Simulation summary

Ba2CuSi2O7 in P-421m / HSE / ε∞: 2.93 / RI: 1.71 / n_max − n_min: 0.042 / reflectivity below the band gap: 0.069 / αel: 17.1 Å³ per formula unit
monoclinic NaNi(SO4)F in C2/c / HSE / ε∞: 2.55 / RI: 1.60 / n_max − n_min: 0.040 / reflectivity below the band gap: 0.053 / αel: 7.36 Å³ per formula unit
monoclinic Rb3CoF6 in C2/m / HSE / ε∞: 2.14 / RI: 1.46 / n_max − n_min: 0.008 / reflectivity below the band gap: 0.035 / αel: 12.0 Å³ per formula unit
ludwigite-type Ni2GaO2(BO3) / HSE / ε∞: 3.79 / RI: 1.95 / n_max − n_min: 0.074 / reflectivity below the band gap: 0.103 / αel: 9.61 Å³ per formula unit
hexagonal BN / HSE / ε∞: 3.80 / RI: 1.95 / n_max − n_min: 0.505 / reflectivity below the band gap: 0.104 / αel: 2.05 Å³ per formula unit [measured: electronic permittivity 4.95 (hexagonal (hBN), in the basal plane, optical measurements), refractive index 1.952 (3-coordinated, at 589 nm, mean over crystal directions), size of the birefringence 0.9 (hexagonal layered (hBN), single crystal, at 250 nm, optically negative, imaging spectroscopic ellipsometry)]
orthorhombic LaSeCl in Pnma / HSE / ε∞: 6.03 / RI: 2.46 / n_max − n_min: 0.074 / reflectivity below the band gap: 0.177 / αel: 11.2 Å³ per formula unit
PbCl2-type ThS2 in Pnma / r²SCAN / ε∞: 8.40 / ionic permittivity: 19.0 / RI: 2.90 / n_max − n_min: 0.020 / reflectivity below the band gap: 0.237 / αel: 11.5 Å³ per formula unit
monoclinic MoTe2O7 in P21/c / HSE / ε∞: 4.16 / RI: 2.04 / n_max − n_min: 0.120 / reflectivity below the band gap: 0.117 / αel: 18.4 Å³ per formula unit
tetragonal La4YN5 in I4 / HSE / ε∞: 7.97 / RI: 2.82 / n_max − n_min: 0.242 / reflectivity below the band gap: 0.227 / αel: 30.0 Å³ per formula unit
monoclinic ZnNi4O5 in C2/m / r2SCAN+U and HSE06 / ε∞: 4.93 / ionic permittivity: 8.44 / RI: 2.22 / n_max − n_min: 0.004 / reflectivity below the band gap: 0.144 / αel: 12.5 Å³ per formula unit
RbBa4Sb3O in I4/mcm / HSE / ε∞: 6.73 / RI: 2.59 / n_max − n_min: 0.036 / reflectivity below the band gap: 0.197 / αel: 51.7 Å³ per formula unit
monoclinic Cu2MnSnTeSe3 in Cm / HSE / ε∞: 8.80 / RI: 2.97 / n_max − n_min: 0.186 / reflectivity below the band gap: 0.246 / αel: 34.0 Å³ per formula unit
Cd2Nb2O7 in Fd-3m / HSE / ε∞: 5.27 / RI: 2.30 / n_max − n_min: 0.000 / reflectivity below the band gap: 0.155 / αel: 19.7 Å³ per formula unit
tetragonal GaCrMoO6 in P42nm / HSE / ε∞: 5.91 / RI: 2.43 / n_max − n_min: 0.123 / reflectivity below the band gap: 0.174 / αel: 13.8 Å³ per formula unit
SrTi(BO3)2 in R-3 / HSE / ε∞: 3.47 / RI: 1.86 / n_max − n_min: 0.196 / reflectivity below the band gap: 0.091 / αel: 12.1 Å³ per formula unit
triclinic Na2Cu3Ge4O12 in P-1 / HSE / ε∞: 3.24 / RI: 1.80 / n_max − n_min: 0.143 / reflectivity below the band gap: 0.082 / αel: 26.3 Å³ per formula unit
trigonal LaMnSbO6 in P312 / r2SCAN+U and HSE06 / ε∞: 4.28 / ionic permittivity: 11.3 / RI: 2.07 / n_max − n_min: 0.187 / reflectivity below the band gap: 0.121 / αel: 14.8 Å³ per formula unit
Nd4N2Se3 in C2/c / r²SCAN / ε∞: 7.10 / ionic permittivity: 12.1 / RI: 2.67 / n_max − n_min: 0.074 / reflectivity below the band gap: 0.206 / αel: 34.8 Å³ per formula unit
monoclinic Y2(CN2)3 in C2/m / HSE / ε∞: 4.02 / RI: 2.01 / n_max − n_min: 0.648 / reflectivity below the band gap: 0.112 / αel: 16.8 Å³ per formula unit
rhombohedral CaGe(SO4)3 in R3c / r²SCAN / ε∞: 2.54 / ionic permittivity: 3.80 / RI: 1.59 / n_max − n_min: 0.001 / reflectivity below the band gap: 0.053 / αel: 18.5 Å³ per formula unit
monoclinic Ag3Ga(PO4)2 in C2/m / HSE / ε∞: 3.48 / RI: 1.87 / n_max − n_min: 0.041 / reflectivity below the band gap: 0.091 / αel: 17.9 Å³ per formula unit
orthorhombic Ba2LaInS5 in Cmc21 / HSE / ε∞: 5.23 / RI: 2.29 / n_max − n_min: 0.070 / reflectivity below the band gap: 0.153 / αel: 34.6 Å³ per formula unit
LiMnO4·3H2O in P63mc / r2SCAN and r2SCAN+rVV10 / ε∞: 2.95 / ionic permittivity: 3.14 / RI: 1.72 / n_max − n_min: 0.072 / reflectivity below the band gap: 0.070 / αel: 12.3 Å³ per formula unit
orthorhombic Rb2PtAs2 in Cmcm / r2SCAN and r2SCAN+rVV10 / ε∞: 7.44 / ionic permittivity: 3.93 / RI: 2.73 / n_max − n_min: 0.782 / reflectivity below the band gap: 0.215 / αel: 24.3 Å³ per formula unit